1. In2AlN3 [P3m1]: RPBE (remark: doubtful: it includes the strain energy of another functional's geometry) ΔH_f -0.1 eV/atom
2. Cs2FeAs2O7 [Cc, No. 9]: PBE+U max. atomic spin moment m_s 3.730 Bohr magnetons
3. rutile NbO2: BLYP V/N 12 Å³/atom [experiment: NbO2 (I41/a): volume 11.69 Å³/atom (diffraction)]
4. LiLaW2O8 [I-4, No. 82]: PBEsol ΔH_f -2.5 eV/atom